crystal & symmetry & case & experiment & functional & remark & result \\
\hline
NbWSSe$_{3}$ & #156 & neutral S interstitial, 24-atom cell & - & r2SCAN+rVV10 & - & near-Fermi-level density of states (DOS, window half-width ≈ 0.4 eV) 0.277 states/eV per atom \\
W$_{3}$S$_{4}$Se$_{2}$ & #8 & freestanding sheet, 2 layers & - & PBE+D3(BJ) & doubtful & E$_{vac}$ − E$_{VBM}$ 4.60 eV \\
ordered Ga$_{0.5}$Al$_{0.5}$As & #10 & substitutional Ge impurity at the As site (next to 1 Al, 1 As and 2 Ga), 1 in 16 & - & GGA-PBEsol & - & substitution energy 0.88 eV \\
CoAgAl & P3m1 & (11-20) surface, 7.0 Å film & - & GGA-PBE & - & work function 4.27 eV \\
silicon carbide & #40 & - & SiC (R3m): volume = 10.33 Å³/atom (diffraction) & PET-OMAD-S (machine-learned potential) & - & atomic volume 11.0 Å³ per atom \\
ordered BiSbS$_{1.5}$Te$_{1.5}$ & - & substitutional Ti impurity at the Sb site (6-fold site) in a sheet, 1 in 4 & - & HSE03 & doubtful & E$_{vac}$ − E$_{VBM}$ 5.82 eV \\
zinc-blende GaP & F-43m & (110) surface, 9.6 Å film & ionisation energy = 6.01 eV ((110) face) & WC & - & E$_{vac}$ − E$_{VBM}$ 5.35 eV \\
ordered AlP$_{0.8}$As$_{0.2}$ & #82 & neutral Al on the As site, 40-atom cell & - & r²SCAN & - & total spin moment per cell 1.999 Bohr magnetons; maximum local spin moment 0.182 Bohr magnetons \\
chalcopyrite copper gallium telluride & - & - & a = 6.013, c = 11.92 Å (chalcopyrite), density = 5.99 g/cm³ (chalcopyrite) & GGA-PBEsol & - & unit-cell parameter a 5.988 Å; c 11.96 Å; ρ 6.017 g/cm^3; avg. NN distance r$_{NN}$ 2.567 Å; minimum nearest-neighbour distance 2.542 Å \\
ordered Ta$_{0.5}$Nb$_{0.5}$C & #12 & - & - & PET-OMat-S (machine-learned potential) & - & formation energy per atom -0.59 eV per atom \\
ordered Ge$_{0.375}$Si$_{0.625}$ & #38 & neutral Ge interstitial, 32-atom cell, Si-rich & - & PET-OMat-S (machine-learned potential) & - & formation energy E$_{f}$ 3.42 eV \\
SrPd$_{2}$As$_{2}$(100) surface & #139 & 8.7 Å film & - & r²SCAN & doubtful: it includes the strain energy of another functional's geometry & surface energy per unit area 0.82 J/m² \\
chromium sulfide bromide & #59 & freestanding sheet, 2 layers & - & HSE03 & - & magnetization M 1.00 Bohr magnetons per atom \\
ordered AlP$_{0.5}$As$_{0.5}$(11$\bar{2}$0) surface & #160 & 5.9 Å film & - & revTPSS & - & CBM depth below vacuum 5.17 eV \\
ordered Ga$_{0.2}$Al$_{0.8}$P$_{0.4}$Sb$_{0.6}$ & #160 & - & - & SevenNet-l3i5 (machine-learned potential) & - & formation energy per atom -0.29 eV per atom \\
MnFeAl$_{2}$F$_{10}$ & #12 & - & - & GGA-PBE & - & magnetization M 0.64 Bohr magnetons per atom \\